Calculated properties

Q: What does DFT (LDA) give for potassium niobate (KNbO3) (space group Pm-3m) (uniaxially strained by +2.4% along [111], zero transverse strain)?
A: The calculated band gap is 1.4 eV.

Q: What does DFT-PBE give for Ga3Al3As5P (space group P3m1)?
A: The calculated band gap is 0.7 eV.

Q: What does GW (G0W0@PBE) give for cubic perovskite lanthanum aluminate (+1% uniaxial deformation along [110])?
A: The calculated band gap is 4.6 eV.
As measured, unstrained LaAlO3 (amorphous) has a band gap of 5.6 eV.

Task: estimate the GW (G0W0@PBEsol) result for silicon carbide (SiC) (space group P3m1) (+2.4% equibiaxial strain in (10-10)).
Answer: calculated band gap 2.3 eV
When unstrained SiC (phase not stated) is measured, the band gap is 3.0 eV (indirect, at low temperature).

Task: estimate the HSE06@PBE result for Cs4HfSnCl12 (space group R-3m) (+3% biaxial strain in the (10-10) plane).
Answer: calculated band gap 4.3 eV

Task: estimate the DFT-PBEsol result for HfNbO4 (space group Pmn21) (at the lattice parameters of HfTiO4).
Answer: calculated band gap 0.0 eV

Q: What does HSE06@PBE give for Cs2HfBr3I3 (space group R3m)?
A: The calculated band gap is 3.6 eV.

Task: estimate the DFT-PBE result for CaZn2N2 (space group P-3m1).
Answer: calculated band gap 0.8 eV
Experimentally, it has a band gap of 1.9 eV (crystalline CaZn2N2, powder, 300 K, optical absorption).

Q: What does DFT-PBE give for Al4P3As (space group Cm) (+1.2% equibiaxial strain in (001))?
A: The calculated band gap is 1.4 eV.

Q: What does r2SCANh give for GeSi2O6 (space group C2) (at the lattice parameters of TiSi2O6)?
A: The calculated band gap is 6.0 eV.

Q: What does HSE06@PBE give for Li6MgF8 (space group Fm-3m) (-2% equibiaxial strain in (110))?
A: The calculated band gap is 10.9 eV.

Task: estimate the HSE06@PBE result for In3GaS6 (space group R3) (+1.5% uniaxial deformation along [11-20]) (remark: doubtful: the step to a band edge, which was taken from another method's bands, may not hold here).
Answer: calculated band gap 1.0 eV

Task: estimate the HSE06@PBE result for Cd2HgTe3 (space group I-4m2) (remark: doubtful: the k-mesh, or the interpolation on it, may be too coarse).
Answer: calculated band gap 0.9 eV

Task: estimate the DFT-PBE result for MnFeAl2 (space group P4/mmm) (-1% uniaxial deformation along [100]).
Answer: calculated band gap 0.0 eV

Q: What does DFT-PBEsol give for In3AlP3As (space group Aem2) (+0.5% uniaxial deformation along [010])?
A: The calculated band gap is 0.9 eV.

Task: estimate the mBJ result for Sr3Zr2PbO9 (space group P4/mmm).
Answer: calculated band gap 1.8 eV

Q: What does revPBE give for BaCo2SbAsO8 (space group R3)?
A: The calculated band gap is 0.0 eV.

Q: What does HSE06+D3(BJ)-ATM give for HgZn3S3Te (space group Cm) (-1.5% uniaxial deformation along [001])?
A: The calculated band gap is 1.0 eV.

Q: What does HSE06@PBE give for hexagonal lanthanum chloride?
A: The calculated band gap is 6.6 eV.
Experiment gives it an optical gap of 6.53 eV (10 K, luminescence excitation spectrum).

Task: estimate the DFT (r2SCAN) result for ScCu2 (space group I4/mmm) (+1.6% equibiaxial strain in (001)).
Answer: calculated band gap 0.0 eV

Task: estimate the DFT (LDA) result for OsIrSe4 (space group P2/m) (P = 3 GPa).
Answer: calculated band gap 0.0 eV

Q: What does DFT-PBE give for Sc3AsS3 (space group R3m) (at the lattice parameters of Tl3AsS3)?
A: The calculated band gap is 0.5 eV.

Q: What does DFT-PBE give for KBiHf2O6 (space group Amm2)?
A: The calculated band gap is 3.5 eV.

Q: What does HSE06@PBE give for ZrHfO4 (space group Pmmn)?
A: The calculated band gap is 6.2 eV.

Q: What does DFT (r2SCAN) give for HfWN2 (space group P-6) (-2.25% equibiaxial strain in (0001))?
A: The calculated band gap is 0.0 eV.

Task: estimate the DFT (LDA) result for ScSnSe2I (space group I-4m2).
Answer: calculated band gap 0.5 eV

Task: estimate the DFT-PBEsol result for YScGa4N6 (space group Cm) (+1.6% (100) biaxial strain, out-of-plane dimension fixed).
Answer: calculated band gap 2.5 eV

Task: estimate the DFT-PBE result for GaAlO3 (space group R3c).
Answer: calculated band gap 3.7 eV
Experiment gives GaAlO3 (alloy, R-3c) a band gap of 6.45 eV (film, XPS energy-loss onset).

Task: estimate the DFT-PBE result for zirconia (ZrO2) (space group P42/nmc).
Answer: calculated band gap 4.1 eV
Experimentally, it has a band gap of 5.8 eV (tetragonal).

Q: What does DFT (LDA) give for MnFe2Al (space group I4/mmm)?
A: The calculated band gap is 0.0 eV.

Q: What does DFT-PBE give for Cu2InAlO4 (space group P2/m)?
A: The calculated band gap is 1.1 eV.

Q: What does PW91 give for sphalerite zinc telluride?
A: The calculated band gap is 1.1 eV.
As measured, it has a band gap of 2.25 eV (cubic, 300 K).